Calculated properties

According to HSE06+D4, the (11-20) surface of Ga2AsSb in P3m1 (6.3 Å film) has a computed direct gap E$_g$,dir of 1.565 eV. When bulk GaAs0.5Sb0.5 (alloy, F-43m) is measured, the band gap is 0.81 eV.
According to HSE06@PBE, the (110) surface of elpasolite-type InAgCs$_2$F$_6$ (d$_{slab}$ = 12.7 Å) has a computed direct gap E$_g$,dir of 4.166 eV.
According to revPBE, a film, in (11-20) orientation, of HgCdS$_2$ (ca. 8 Å thick) has a computed direct gap E$_g$,dir of 1.443 eV.
According to LAK, the (110) surface of B3 beryllium telluride (d$_{slab}$ = 11.9 Å) has a computed direct gap E$_g$,dir of 2.733 eV. As measured, bulk BeTe (F-43m) has a smallest direct gap of 4.2 eV.
At the GLLB-SC level, orthorhombic germanium monoselenide shows a computed direct gap E$_g$,dir of 1.488 eV. Experimentally, it has a smallest direct gap of 1.15 eV (single crystal, room-temperature absorption).
According to r2SCAN+rVV10, a sheet of Sb2Se3 in Pnma (3 layers) has a computed direct gap E$_g$,dir of 1.066 eV. As measured, bulk Sb2Se3 (Pnma) has a smallest direct gap of 1.22 eV.
At the HSE06@PBE level, the (001) surface of zinc tin trioxide (ZnSnO$_3$) in C2/m (d$_{slab}$ = 6.0 Å) shows a computed direct gap E$_g$,dir of 3.394 eV. Measurements on bulk ZnSnO3 (R-3) find an optical gap of 3.7 eV (at an unstated temperature, by optical absorption).
According to PBE, the (100) surface of GeSiO$_4$ in P-42$_1$m (d$_{slab}$ = 8.6 Å) has a computed direct gap E$_g$,dir of 2.875 eV.
At the PBEsol level, the (11-20) surface of Ag2ClBr in R-3m (3.9 Å film) shows a computed direct gap E$_g$,dir of 1.651 eV.
At the HSE06 level, the (11-20) surface of strontium cerium oxide (SrCeO$_3$) in P3m1 (d$_{slab}$ = 3.8 Å) shows a computed direct gap E$_g$,dir of 3.886 eV.
At the BLYP level, rock-salt zinc(II) oxide shows a computed direct gap E$_g$,dir of 2.130 eV. Experiment gives ZnO (P63mc) a band gap of 3.4 eV (0 K).
At the HSE06@PBE level, the (001) surface of trirutile magnesium ditantalate (d$_{slab}$ = 13.8 Å) shows a computed direct gap E$_g$,dir of 4.692 eV. Experiment gives MgTa2O6 (P42/mnm) an optical gap of 4.28 eV (at an unstated temperature, from the absorption edge in transmission, on a single crystal).
According to GLLB-SC, ZnCdSe$_2$ in P3m1 has a computed direct gap E$_g$,dir of 1.540 eV. In experiments on ZnCdSe2 (alloy, F-43m), the band gap is 2.1 eV (experimental value quoted from Adachi's 2009 compilation).
At the PBEsol level, CdZn4S4Se in R3m shows a computed direct gap E$_g$,dir of 0.727 eV.
At the LDA level, the (110) surface of chalcopyrite copper gallium selenide (d$_{slab}$ = 5.9 Å) shows a computed direct gap E$_g$,dir of 0.950 eV. When bulk CuGaSe2 (chalcopyrite, I-42d) is measured, the band gap is 1.7 eV (298 K).
According to HSEsol, the (11-20) surface of ScInN2 in P3m1 (7.1 Å film) has a computed direct gap E$_g$,dir of 2.489 eV.
At the LDA level, the (100) surface of Si2CGe in Pmn21 (6.8 Å film) shows a computed direct gap E$_g$,dir of 0.767 eV.
At the TPSS level, chalcopyrite ZnSiP2 in I-42d shows a computed direct gap E$_g$,dir of 1.408 eV. As measured, it has a smallest direct gap of 2.96 eV (298 K).
At the LDA level, the (100) surface of Al$_2$BiLaO$_6$ in I-42m (d$_{slab}$ = 10.7 Å) shows a computed direct gap E$_g$,dir of 2.429 eV.
According to HSE06@PBE, the (11-20) surface of Zn$_2$CdSe$_3$ in P3m1 (d$_{slab}$ = 8.1 Å) has a computed direct gap E$_g$,dir of 2.708 eV.
According to LDA, an atomically thin sheet of GaInSSe in P6$_3$mc (1 ML) has a computed direct gap E$_g$,dir of 2.102 eV.
At the LDA level, In2PAs in I-42d (remark: doubtful: the gap is so narrow that the bands may be crossed or inverted) shows a computed direct gap E$_g$,dir of 0.105 eV.
According to HSE06@PBE, the (100) surface of R-Nb2O5 in C2/m (6.5 Å film) has a computed direct gap E$_g$,dir of 4.870 eV. In experiments on bulk Nb2O5 (orthorhombic, Pbam), the band gap is 3.5 eV.
According to r2SCAN, the (110) surface of stishovite (SiO2) in P42/mnm (11.9 Å film) has a computed direct gap E$_g$,dir of 4.800 eV. Measurements on bulk SiO2 (P42/mnm) find an optical gap of 8.75 eV (single crystal, 290 K, optical absorption threshold).
According to HSE06@PBE, an atomically thin sheet of W$_2$SSe$_2$Te in Cm (N = 2 layers) has a computed direct gap E$_g$,dir of 1.210 eV.
At the HSE06@PBE level, the (001) surface of bismuth selenide chloride (BiSeCl) in Pnma (d$_{slab}$ = 11.2 Å) shows a computed direct gap E$_g$,dir of 2.467 eV.
At the HSE06@PBE level, the (010) surface of GeSnO4 in Cmmm (10.0 Å film) shows a computed direct gap E$_g$,dir of 2.321 eV.
At the HSE06 level, the (010) surface of zinc metatitanate (ZnTiO$_3$) in Pna2$_1$ (d$_{slab}$ = 7.6 Å) shows a computed direct gap E$_g$,dir of 4.587 eV. As measured, bulk ZnTiO3 (R-3) has a band gap of 3.1 eV.
According to PBE, the (110) surface of HfGeTe$_4$ in Cmc2$_1$ (d$_{slab}$ = 3.8 Å) has a computed direct gap E$_g$,dir of 1.313 eV.
At the HSE06 level, an atomically thin sheet of BiSbSe$_3$ in R3m (1 ML) shows a computed direct gap E$_g$,dir of 1.491 eV.
At the PBE level, the (100) surface of θ-aluminium oxide in C2/m (d$_{slab}$ = 11.6 Å) shows a computed direct gap E$_g$,dir of 4.396 eV. In experiments on bulk Al2O3 (hR10, R-3c), the band gap is 8.7 eV (ceramic, >99% purity).
According to r2SCAN, the (0001) surface of beta-tin(IV) nitride in P6$_3$/m (d$_{slab}$ = 8.6 Å) has a computed direct gap E$_g$,dir of 0.315 eV. When bulk Sn3N4 (γ, spinel, Fd-3m) is measured, the band gap is 1.6 eV (direct, approximate).